Computed values

Q: What does hybrid DFT (HSE06) give for Pb2ZnSi2O7 (space group P4_2/mnm)?
A: The calculated least direct gap is 4.27 eV.

Q: What does hybrid DFT (HSE06) give for In2SeS2 (space group R-3m)?
A: The calculated least direct gap is 1.40 eV and the calculated band gap with spin-orbit coupling is 1.04 eV.

Task: estimate the hybrid DFT (HSE06) result for SrTh2N3F (space group R-3m).
Answer: calculated least direct gap 2.87 eV and calculated band gap with spin-orbit coupling 2.14 eV

Q: What does hybrid DFT (HSE06) give for SrTiN2 (space group P4/nmm)?
A: The calculated least direct gap is 1.96 eV and the calculated band gap with spin-orbit coupling is 1.94 eV.
When it is measured, the band gap is 1.63 eV (polycrystal, optical absorption edge).